Simulation summary

* rock-salt AgBr, starting from the P21/m structure: DFT (PBEsol) bulk modulus K 53 GPa [experiment: bulk modulus = 40.5 GPa (300 K)]
* NaLaHf2O6 (space group Amm2): vdW-DF-cx ΔHf -3.55 eV atom⁻¹
* Pt: DFT (PBEsol) cell volume per atom 15.0 Å³ per atom [experiment: volume = 15.08 Å³/atom (diffraction)]
* triclinic ordered Hf0.75Zr0.25O2 (space group No. 1), sheared by +1.5% between the [010] and [001] axes: DFT (PBEsol) energy difference ΔE with respect to the unstrained lattice 0.807 meV per atom, shearing stress (τ) 1.509 GPa
* monoclinic ordered Cd0.75Hg0.25S0.5Se0.5 (space group No. 6): PET-OMat-S (machine-learned potential) ΔHf -0.50 eV atom⁻¹
* orthorhombic MnCoNi2 (space group No. 47), -3.6% uniaxial strain parallel to [100]: DFT (PBEsol) calculated bandgap 0.00 eV
* trigonal ScLuO3 (space group No. 156): B3LYP calculated bandgap 5.61 eV
* cubic GeSe: DFT (PBEsol) cell volume per atom 21.4 Å³ per atom [experiment: GeSe (Pnma): volume = 22.91 Å³/atom (diffraction)]
* ScAgI4 (space group P2/m): DFT (LDA) (remark: without LO-TO splitting) highest optical phonon frequency at Γ 239 cm⁻¹
* rhombohedral Ti2Mo2C3 (space group No. 160), under biaxial strain of -1% in the (0001) plane: DFT (PBEsol) cell volume per atom 11.0 Å³ per atom
* orthorhombic Ba3ZrTi2O9 (space group No. 35), under 5 GPa: DFT (PBEsol) longest Ba–neighbour distance in the first coordination sphere 2.932 Å, volumetric strain -3.191 %
* orthorhombic In2AlP2Sb (space group No. 44), -1% uniaxial strain parallel to [001]: PET-MAD-S 1.6+D3(BJ) (machine-learned potential) cell volume per atom 26.3 Å³ per atom
* rhombohedral TaWMoN3 (space group No. 146): rev-vdW-DF2 calculated bandgap 0.00 eV
* trigonal Cd3Zn3S5Se (space group No. 156): Stillinger-Weber (force field) isotropic shear modulus μ (Hill approximation) 36.87 GPa, Hill-averaged Young's modulus 95.17 GPa, elastic modulus C11 129.7 GPa, elastic modulus C12 51.19 GPa, elastic modulus C13 47.14 GPa, elastic modulus C33 132.1 GPa
* trigonal MgCd2Te3 (space group No. 156), +1.2% uniaxial strain parallel to [11-20]: DFT (PBE) calculated bandgap 1.07 eV
* CuGaW2O8 (space group P2): PET-OMat-S+D3(BJ) (machine-learned potential) minimum optical phonon frequency ω_min at the Γ point (imaginary modes negative) 111.9 cm⁻¹